Computed values

formula  symmetry  case  method  remark  calculated Eg [eV]  experiment
Pt₂SSe  P4̄m2  -3% uniaxial strain along [110]  DFT-HSE06  doubtful: the k-points may have missed a band edge, or a crossing of bands  1.43  -
B₂BaMgO₅  C2  +1% biaxial strain in the (100) plane, other dimensions held  r2SCAN+D3(BJ)  -  5.03  -
HfTiO₄ (hafnium titanate)  I4₁md  -  DFT-HSE06  -  4.02  HfTiO4 (orthorhombic, Pbcn): optical gap = 3.42 eV (film, as deposited, indirect allowed transition, XPS Hf:Ti 0.48:0.52, optical absorption)
BeHgS₄Zn₂  R3m  -0.75% uniaxial strain along [1-100]  DD-RSH-CAM  -  2.44  -
Ag2VAsO6  P-1  -  AM05  -  1.45  -
BrHORb₂  P2₁/m  -  DFT-HSE06  -  4.92  -
Ge₃Ni₂Sn  Pn3̄m  -  DFT (LDA)  -  0.00  -
Cd3ZnO4  I4/mmm  -  DFT-PBEsol  -  0.00  Cd3ZnO4 (alloy, Fm-3m): optical gap = 2.8 eV
CsBi2F7  Cmmm  at 5 GPa  r2SCAN0  -  5.92  -
GaAlN2  R3m  +2% biaxial strain in the (0001) plane  DFT-HSE06  -  3.80  -
CdTe₄Zn₃  R3m  -  DFT-HSE06  -  1.82  -
GeNi₃  P6₃/mmc  -1.2% uniaxial strain along [1-100]  r2SCAN+rVV10  -  0.00  -
Ag₂GeHgSe₂Te₂  Fmm2  +3% uniaxial strain along [100]  sX-LDA  -  0.23  -
Co₃NPt  Pm3̄m  +1% biaxial strain in the (001) plane  DFT-HSE06  -  0.00  -
MoRu3Cu2  P4/mmm  -  DFT-HSE06  -  0.00  -
P₄Zr₃  I4̄3d  -  DFT-PBEsol  -  0.00  -
AlGa₂SbTe₃  Cm  -  optB86b-vdW  doubtful: the gap is so narrow that the bands may be crossed or inverted  0.09  -
PtAg3  Pm-3m  -  rSCAN  -  0.00  -
Nb4N4SO3  P1  -  DFT-r2SCAN  -  1.35  -
ClCs₅I₄  Immm  -  DD-RSH-CAM+SOC  -  6.37  -
GeHfO₈Sn₂  Cmmm  -  WC  -  1.60  -
rutile-type silicon dioxide  -  -  WC  -  5.13  optical gap = 8.75 eV (single crystal, 290 K, optical absorption threshold)
CHf₃  Immm  -  HISS  -  0.00  -
In3AlGa2P6  C2/m  -  DFT-HSE06  -  0.00  -